Simulation summary

At the PBE level, Ag1 W2 in P-3m1 shows a density of 15.97 g/cc, an average nearest-neighbor distance of 2.656 Å, a lattice constant a of 4.637 Å, a unit-cell parameter c of 2.656 Å and a mean W-site bond distance (CN = 14) of 2.966 Å.

At the PBE level, Cs2 I6 Sn1 in Fm-3m ((110) in-plane biaxial strain of -0.5%) shows a density of 4.386 g/cc, an average nearest-neighbor distance of 3.205 Å, a minimum distance from I to its nearest neighbors of 2.908 Å, a maximum first-shell I–neighbour separation r_max of 2.910 Å and a lattice strain Δd/d_0 of the (110) planes of 0.370 %.

According to PBEsol, Ge1 Sc2 Se1 Te3 in Imm2 has a density of 5.560 g/cc, an average nearest-neighbor distance of 2.756 Å, a lattice constant a of 5.718 Å, a lattice parameter b of 5.805 Å, a unit-cell parameter c of 11.24 Å and a mean Sc-site bond distance (CN = 6) of 2.862 Å.

According to PBEsol, Ge3 Ni5 in Cmmm has a density of 9.101 g/cc, an average nearest-neighbor distance of 2.406 Å, a lattice constant a of 6.416 Å, a lattice parameter b of 7.640 Å, a unit-cell parameter c of 3.807 Å and a mean Ge-site bond distance (CN = 12) of 2.589 Å.

According to PBEsol, TaRuCN in R3m has a density of 12.08 g/cc, an average nearest-neighbor distance of 2.059 Å, a lattice constant a of 3.143 Å, a unit-cell parameter c of 14.84 Å and a mean Ru-site bond distance (CN = 6) of 2.236 Å.

At the PBEsol level, K1 O2 Sb1 in C2/c shows a density of 4.313 g/cc, an average nearest-neighbor distance of 2.155 Å, a lattice constant a of 7.834 Å, a lattice parameter b of 8.245 Å, a unit-cell parameter c of 5.608 Å and an angle between the a and c axes of the conventional cell of 124.9 deg.

According to PBE, Mg1 O2 Pb1 in P4/nmm has a density of 7.117 g/cc, an average nearest-neighbor distance of 2.196 Å, a lattice constant a of 3.209 Å, a unit-cell parameter c of 11.94 Å and a mean Pb-site bond distance (CN = 4) of 2.383 Å.

According to PBEsol, Al3 O4 in Fd-3m has a density of 3.518 g/cc, an average nearest-neighbor distance of 1.947 Å, a lattice constant a of 8.180 Å and an average distance from the Al site to its first coordination shell of 1.948 Å.

At the PBEsol level, GaAlAs2 in P-4m2 shows a density of 4.484 g/cc, an average nearest-neighbor distance of 2.456 Å, a lattice constant a of 4.016 Å, a unit-cell parameter c of 11.32 Å and a mean As-site bond distance (CN = 4) of 2.457 Å.

According to PBE+D3(BJ), SnReS3Te in P3m1 has a density of 6.761 g/cc, an average nearest-neighbor distance of 2.603 Å, a lattice constant a of 3.307 Å, a unit-cell parameter c of 13.71 Å and a mean Sn-site bond distance (CN = 6) of 2.927 Å.

According to PBEsol, cubic LaTiO3 has a density of 6.537 g/cc, an average nearest-neighbor distance of 2.115 Å, a lattice constant a of 3.907 Å and a mean Ti-site bond distance (CN = 6) of 1.954 Å. Experimentally, LaTiO3 (Pm-3m) has a = 3.92 Å (diffraction).

According to PBEsol, H2 Mg1 in Imma (relaxed from Imma) has a density of 0.872 g/cc, an average nearest-neighbor distance of 1.852 Å, a lattice constant a of 3.827 Å, a lattice parameter b of 6.196 Å, a unit-cell parameter c of 8.458 Å and a smallest separation between any magnesium atom and another atom of 1.806 Å. In the lab, H2 Mg1 (tetragonal, P42/mnm) shows a density of 1.45 g/cm³ (298 K).

At the PBEsol level, Cd1 Cr1 Te2 in R3m shows a density of 5.541 g/cc, an average nearest-neighbor distance of 2.700 Å, a lattice constant a of 4.466 Å, a unit-cell parameter c of 21.84 Å and a mean Te-site bond distance (CN = 4) of 2.737 Å.

According to LDA, Mn1 Se6 Sr2 Ti1 in Fm-3m has a density of 5.497 g/cc, an average nearest-neighbor distance of 2.597 Å, a lattice constant a of 9.685 Å and a mean Se-site bond distance (CN = 2) of 2.421 Å.

According to PBEsol, Fe1 Mo7 in Im-3m has a density of 10.18 g/cc, an average nearest-neighbor distance of 2.681 Å, a lattice constant a of 6.192 Å and a mean Fe-site bond distance (CN = 8) of 2.681 Å.

At the PBE level, C2 Ge2 Pb3 Sn1 in P3m1 shows a density of 7.984 g/cc, an average nearest-neighbor distance of 2.518 Å, a lattice constant a of 3.622 Å, a unit-cell parameter c of 16.65 Å and an average distance from the Pb site to its first coordination shell of 2.806 Å.

At the PBEsol level, stannite Cu2ZnGeS4 shows a density of 4.492 g/cc, an average nearest-neighbor distance of 2.266 Å, a lattice constant a of 5.256 Å, a unit-cell parameter c of 10.53 Å and a mean S-site bond distance (CN = 4) of 2.278 Å. Measurements on it find a density of 4.354 g/cm³ (stannite, 300 K, X-ray) and a = 5.342, c = 10.513 Å (stannite, 300 K).

According to PBE, Al3Ni2 in P4/mmm has a density of 5.026 g/cc, an average nearest-neighbor distance of 2.531 Å, a lattice constant a of 2.836 Å, a unit-cell parameter c of 16.30 Å and a mean Al-site bond distance (CN = 12) of 2.713 Å. Experiment gives Al3Ni2 (P-3m1) a density of 4.9 g/cm³.

According to PBE, Al1 Bi2 O6 Ru1 in Pmm2 has a density of 8.645 g/cc, an average nearest-neighbor distance of 2.004 Å, a lattice constant a of 3.912 Å, a lattice parameter b of 7.788 Å, a unit-cell parameter c of 4.047 Å and a mean Al-site bond distance (CN = 5) of 1.908 Å.

At the PBEsol level, N4 Sn2 Zr1 in Pm shows a density of 5.593 g/cc, an average nearest-neighbor distance of 2.044 Å, a lattice constant a of 8.438 Å, a lattice parameter b of 3.474 Å, a unit-cell parameter c of 8.762 Å and an angle between the a and c axes of the conventional cell of 117.2 deg.

At the PBE+D3(BJ) level, Mo2 Re1 S8 Sn1 in P3m1 shows a density of 5.647 g/cc, an average nearest-neighbor distance of 2.444 Å, a lattice constant a of 3.285 Å, a unit-cell parameter c of 23.70 Å and a mean Sn-site bond distance (CN = 6) of 2.524 Å.

At the PBEsol level, Br3 Cl3 Na2 Te1 in R3m shows a density of 3.079 g/cc, an average nearest-neighbor distance of 2.684 Å, a lattice constant a of 7.292 Å, a unit-cell parameter c of 18.26 Å and a mean Na-site bond distance (CN = 12) of 3.649 Å.

At the PBEsol level, Ge7Sn in P3m1 shows a density of 5.354 g/cc, an average nearest-neighbor distance of 2.487 Å, a lattice constant a of 4.086 Å, a unit-cell parameter c of 13.46 Å and a mean Sn-site bond distance (CN = 4) of 2.584 Å.

At the LDA level, Al1 N4 Y3 in R-3m shows a density of 5.787 g/cc, an average nearest-neighbor distance of 2.304 Å, a lattice constant a of 3.302 Å, a unit-cell parameter c of 31.89 Å and a mean Al-site bond distance (CN = 6) of 2.198 Å.